Simulation summary

We ran DFT-PBEsol on TiSn3S4Te4 in R3m, No. 160 and found that its energy of formation is -0.43 eV per atom.
Measurements on BeO (P63mc) find a formation enthalpy of -3.159 eV/atom (bromellite). When wurtzite BeO in P63mc is calculated with DFT (LDA) (remark: doubtful: it includes the strain energy of another functional's geometry), the energy of formation is -3.05 eV per atom.
We ran r2SCAN+rVV10 on ordered Sn0.5Si2.5C in Cm, No. 8 (remark: doubtful: it includes the strain energy of another functional's geometry) and found that its energy of formation is 0.23 eV per atom.
When a 2D sheet of WSSe in Pm, No. 6 (1 layer thick) is calculated with SevenNet-l3i5+D3(BJ) (machine-learned potential), the energy of formation is -0.66 eV per atom.
We ran SevenNet-l3i5 (machine-learned potential) on a sheet of CuSnO2 in P4mm (1 layer) (remark: doubtful: it includes the strain energy of another functional's geometry) and found that its energy of formation is -0.83 eV per atom.
Experiment gives NaNbO3 (rhombic, Pbcm) a formation enthalpy of -1325 kJ/mol (298 K). When sodium niobate in R3c, No. 161 is calculated with SevenNet-l3i5 (machine-learned potential), the energy of formation is -2.42 eV per atom.
When Hg3Mg3Se4S2 in Cm, No. 8 is calculated with DFT (LDA) (remark: doubtful: it includes the strain energy of another functional's geometry), the energy of formation is -0.72 eV per atom.
We ran MACE-MPA-0 (machine-learned potential) on Rb2SnClI5 in I4mm, No. 107 and found that its energy of formation is -1.13 eV per atom.
When MnBi2Te4 in R-3m is calculated with optB88-vdW (remark: doubtful: it includes the strain energy of another functional's geometry), the energy of formation is -0.15 eV per atom.
We ran PBE+D3(BJ) on a 2D sheet of FeOCl-type titanium nitride iodide (1 layer thick) and found that its energy of formation is -1.28 eV per atom.
We ran rVV10 on SnPbGe2Se4 in Pm, No. 6 and found that its energy of formation is -0.36 eV per atom.
We ran DFT-PBEsol on ordered In0.75Ga0.25Sb in P-43m, No. 215 and found that its energy of formation is -0.09 eV per atom.
When RhCoAl2 in P4/mmm is calculated with TPSS (remark: doubtful: it includes the strain energy of another functional's geometry), the energy of formation is -0.84 eV per atom.
We ran MACE-MPA-0 (machine-learned potential) on the barium strontium chloride Ba2SrCl6 in P-62m, No. 189 and found that its energy of formation is -2.63 eV per atom.
We ran DFT (r2SCAN) on ordered Zr0.5Hf0.5N in P4/mmm, No. 123 and found that its energy of formation is -1.91 eV per atom.
When the copper indium aluminum oxide Cu3In2AlO6 in C2/m, No. 12 is calculated with DFT-PBE, the energy of formation is -1.38 eV per atom.
When a 2D sheet of MoReSe3S is calculated with PET-MAD-S 1.6 (machine-learned potential), the energy of formation is -0.51 eV per atom.
Measurements on SrSi2 (I41/amd) find a formation enthalpy of -120.9 kJ/mol (298 K, Knudsen effusion mass spectrometry and weight loss). When cubic strontium disilicide is calculated with r2SCAN+D4, the energy of formation is -0.43 eV per atom.
When a sheet of 3R-NbSe2 in R3m (1 layer) is calculated with PBE+D3(BJ), the energy of formation is -0.73 eV per atom.
Experimentally, YAlO3 (perovskite, Pnma) has a formation enthalpy of -1813.4 kJ/mol (298 K). When yttrium orthoaluminate in R-3c, No. 167 is calculated with WC (remark: doubtful: it includes the strain energy of another functional's geometry), the energy of formation is -3.50 eV per atom.
We ran DFT (LDA) on Ge3Hf3N8 in C2, No. 5 and found that its energy of formation is -1.03 eV per atom.
We ran PBE+D3(BJ) on a sheet of HfTeS2 in P21/m (1 layer) and found that its energy of formation is -1.11 eV per atom.
When ordered Sr0.875Ca0.125 in Fm-3m, No. 225 is calculated with DFT-PBE, the energy of formation is 0.01 eV per atom.
We ran PET-OMat-S+D3(BJ) (machine-learned potential) on Sn2GeSi2CN8 in Pm, No. 6 and found that its energy of formation is -0.16 eV per atom.